Pd4 Se1 [P4̄2₁c], (001) slab, 5.6 Å thick
functional: PBEsol
E_vac − E_F: 4.96 eV

rock-salt zirconium(III) nitride, (001) slab, 4.6 Å thick
functional: PBEsol
E_vac − E_F: 2.66 eV
measured: ZrN (Fm-3m): work function 3.9 eV

rhombohedral elemental bismuth, (112̄0) slab, 9.2 Å thick
functional: LDA
E_vac − E_F: 4.13 eV
measured: Bi (R-3m): work function 4.22 eV (relatively uncertain, photoemission)

Mo1 Si6 W2 [C2/m], (100) slab, 5.9 Å thick
functional: PBEsol
E_vac − E_F: 4.97 eV

CuZn [R-3m], (11-20) surface, 6.6 Å film
functional: r²SCAN
E_vac − E_F: 4.28 eV

Ge2SSe3, neutral Se vacancy (site 1 of 3) in a sheet, 36-atom cell
functional: PBEsol
remark: doubtful
E_vac − E_F: 5.24 eV

NbMoS4, As substituting for S (next to 2 Mo and 1 Nb) in a sheet, 12.5% As
functional: PBEsol
remark: doubtful
E_vac − E_F: 5.94 eV

L21 VCo₂Sn, (110) slab, 6.4 Å thick
functional: PBE
E_vac − E_F: 4.45 eV

Pt3 S2 Se4 [C2/m], (010) slab, 3.7 Å thick
functional: PBEsol
E_vac − E_F: 5.04 eV

AgF₂ (argentic fluoride) [P2₁/c], 2D sheet, 1-layer
functional: PBE+D4
E_vac − E_F: 7.16 eV

Bi2 S1 Te2, neutral Te(Bi) in a sheet, periodic cell with 35 atoms
functional: PBE
remark: doubtful
E_vac − E_F: 4.07 eV

Ge1 Si1 W1 [P4/nmm], (100) slab, 11.4 Å thick
functional: PBE
E_vac − E_F: 4.77 eV

Al3 Co1 Rh1 Ru1 [Amm2], (010) slab, 10.3 Å thick
functional: PBE
E_vac − E_F: 4.57 eV

Cs1 K3 [P4/mmm], (110) slab, 11.3 Å thick
functional: LDA
E_vac − E_F: 1.09 eV

fcc elemental tin, (111) slab, 10.9 Å thick
functional: PBEsol
E_vac − E_F: 4.22 eV
measured: Sn (A5, I41/amd): work function 4.31 eV (photoelectric)

Au1 Hf4 Zn1 [C2/m], (100) slab, 17.0 Å thick
functional: PBEsol
E_vac − E_F: 4.11 eV

FeB-type YNi, (001) slab, 8.1 Å thick
functional: r²SCAN
E_vac − E_F: 3.12 eV

orthorhombic YTiO₃, (001) slab, 5.2 Å thick
functional: LDA
E_vac − E_F: 3.25 eV

MoN (molybdenum mononitride) [P6₃/mmc], (112̄0) slab, 4.2 Å thick
functional: LDA
E_vac − E_F: 4.20 eV
measured: MoN (phase not stated): work function 5.33 eV (capacitor top electrode material)

Os2 Si2 Th1 [I4/mmm], (100) slab, 8.4 Å thick
functional: rVV10
E_vac − E_F: 4.47 eV

Ti (titanium) [Fm3̄m], (001) slab, 12.2 Å thick
functional: PBEsol
E_vac − E_F: 4.15 eV
measured: Ti (P63/mmc): work function 4.33 eV (approximate)

bcc elemental iron, (001) slab, 15.6 Å thick
functional: r2SCAN+rVV10
E_vac − E_F: 3.88 eV
measured: work function 4.68 eV (bcc, single crystal, (001) face)

Ca₂N (calcium subnitride) [R3̄m], (112̄0) slab, 5.4 Å thick
functional: r2SCAN+D4
E_vac − E_F: 2.37 eV
measured: Ca2N (R-3m): work function 3.5 eV (photoemission)

Ni2 Pt1 [Immm], (100) slab, 6.7 Å thick
functional: vdW-DF-C09
E_vac − E_F: 4.46 eV